Compound  Space group  System  Method  Result  measured
orthorhombic Na₄TlI₅  Immm  (001) face, slab thickness = 11.5 Å  HSE  theoretical smallest direct gap 3.686 eV  -
Ag2TeS2Se  Cmc21  -  HISS  theoretical smallest direct gap 2.713 eV  -
orthorhombic MgZnSe₂  Pmc2₁  -  PBEsol+D3  theoretical smallest direct gap 1.753 eV  -
zincblende beryllium monoxide  -  -  HSE  theoretical smallest direct gap 9.588 eV  BeO (wurtzite, P63mc): band gap = 10.6 eV
orthorhombic CsCNSe  Pnma  (100) face, slab thickness = 12.1 Å  HSEsol  theoretical smallest direct gap 4.712 eV  -
monoclinic Hf₂ZrS₄Se₂  C2  2D slab, 3-layer slab  HSEsol  theoretical smallest direct gap 2.072 eV  -
orthorhombic ScIn₃AlN₅  Imm2  -  HSE03  theoretical smallest direct gap 1.378 eV  -
orthorhombic Ga₅PAs₃Sb  Imm2  (010) face, slab thickness = 4.0 Å  HSE03  theoretical smallest direct gap 1.543 eV  -
monoclinic tellurium(VI) oxide  C2/m  2D slab, 1 monolayer  HSE06+D3  theoretical smallest direct gap 4.812 eV; direction-averaged hole mass mh (harmonic mean) 4.597 m_e  -
tetragonal BeZnTe₂  I-42d  (110) face, slab thickness = 8.3 Å  HSE  theoretical smallest direct gap 3.028 eV  -
rhombohedral Sn₃PtS₈  R-3m  2D slab, 2-layer slab  HSE06+D3  theoretical smallest direct gap 2.418 eV  -
MgZrTiO5  C2/m  (100) surface, 10.0 Å film  r²SCAN  theoretical smallest direct gap 3.132 eV  -
monoclinic Ge₂Si  P2₁  -  TPSS  theoretical smallest direct gap 0.855 eV  -
Sc2Se3  Fddd  (010) surface, 5.4 Å film  r²SCAN  theoretical smallest direct gap 1.730 eV  bulk Sc2Se3 (Fddd): band gap = 2.13 eV
orthorhombic PtGeTe  Pca2₁  -  HSE03  theoretical smallest direct gap 0.738 eV  -
tetragonal rubidium hexachlorotellurate(IV)  I4/m  (101) face, slab thickness = 17.7 Å  HSE  theoretical smallest direct gap 3.606 eV  -
cotunnite PbCl2  Pnma  -  TPSS  theoretical smallest direct gap 3.455 eV  band gap = 4.86 eV (orthorhombic, 5 K, from n=1 and n=2 excitons, assumed hydrogenic, exciton series)
BaBi2O6  P-31m  (10-11) surface, 7.4 Å film  r²SCAN+rVV10  theoretical smallest direct gap 1.726 eV  bulk BaBi2O6 (P-31m): optical gap = 1.93 eV (diffuse reflectance)
Tl4ZrSe4  C2/m  sheet, 2 layers  HSE  theoretical smallest direct gap 1.701 eV  -
monoclinic Ag₂SiTe₃  Cc  -  HSE  theoretical smallest direct gap 1.054 eV  -
tetragonal MgAg₂GeO₄  I-4  (100) face, slab thickness = 7.5 Å  LDA  theoretical smallest direct gap 0.732 eV  -
monoclinic InGaAl₂P₂Sb₂  Cm  (010) face, slab thickness = 6.2 Å  HSE06@PBE  theoretical smallest direct gap 1.352 eV  -
Pb2SeTe  P4/nmm  (100) surface, 8.9 Å film  HSE  theoretical smallest direct gap 1.457 eV  bulk PbSe0.5Te0.5 (alloy, Fm-3m): band gap = 0.3 eV (300 K, optical gap)
Rb₃HCl₂  -  film, in (11-20) orientation,, slab thickness ca. 9 Å, Miller indices {110} in the underlying cubic lattice, Tl substitution at the outermost Rb positions  HSEsol  theoretical smallest direct gap 3.656 eV  -